DFT results

OsGe2 (C2/m) was studied in DFT-PBE, where its a equals 9.097 Å, its unit-cell edge length b equals 3.134 Å, its lattice constant c equals 7.760 Å and its interaxial angle β equals 119.16 °.
Within B3LYP, chalcopyrite CdGeAs2 (I-42d) is found to have an a of 6.076 Å and a lattice constant c of 11.541 Å. In the lab, it shows a = 5.94, c = 11.22 Å.
Within vdW-DF-cx, yellow-phase CsSnI3 (Pnma) is found to have an a of 10.361 Å, a unit-cell edge length b of 4.685 Å and a lattice constant c of 17.616 Å. Experiment gives it a = 10.35, b = 4.763, c = 17.684 Å (300 K, X-ray diffraction, on the paper's own axes).
Within revPBE, 2MC-Sb5O7I (remark: it relaxed far from the starting structure) is found to have an a of 7.337 Å, a unit-cell edge length b of 14.900 Å, a lattice constant c of 14.354 Å and an interaxial angle β of 122.74 °.